Computed values

- CaAuAl6 in P4/mmm: DFT-PBEsol B0 77 GPa
- Hf2La2O5Se2 in I4/mmm: DFT-PBEsol volume per atom 18 A^3/atom
- Sr2Ta2O7 in Cmcm, at 20 GPa: DFT-r2SCAN cell parameter a 3.879 angstrom, b-axis lattice constant 25.13 angstrom, lattice constant c 5.502 angstrom, density ρ 8.038 g/cm^3, average nearest-neighbor distance ⟨dNN⟩ 1.986 angstrom, minimum first-shell coordination distance d_min of O 1.808 angstrom [measured: Sr2Ta2O7 (Cmcm): a = 3.938, b = 27.199, c = 5.693 Å (on the paper's own axes)]
- Ga3BP4 in P-4m2, +2.25% biaxial strain in the (001) plane: DFT-PBEsol strain-induced change in total energy 9.189 meV atom⁻¹, average in-plane stress (σxx + σyy)/2 (tensile > 0) 3.579 GPa
- InNa2AsIBr5 in P1: DFT (LDA) (remark: doubtful: it includes the strain energy of another functional's geometry) heat of formation -1.1 eV per atom
- Sc2ZnAl3 in R-3m: MACE-MPA-0 (machine-learned potential) volume per atom 18 A^3/atom
- In3BP3As in Cm: HISS average electron effective mass 0.18 m0
- ZnSnSe2 in P63mc: PBE0 calculated bandgap 1.3 eV
- ScGaLi2O4 in P2/m: DFT-PBEsol heat of formation -2.5 eV per atom
- TiCu4Te4 in I-42m, +1.5% uniaxial strain along [110]: HISS+SOC calculated Eg (direct) 1.885 eV
- B2NP in R3m, +4.5% biaxial strain in the (10-10) plane: GFN1-xTB (tight binding) strain-induced change in total energy 56.96 meV atom⁻¹, average in-plane stress (σxx + σyy)/2 (tensile > 0) 21.19 GPa
- ordered LuSBr0.5I0.5 in Pmm2: r²SCAN+D3(BJ) heat of formation -2.3 eV per atom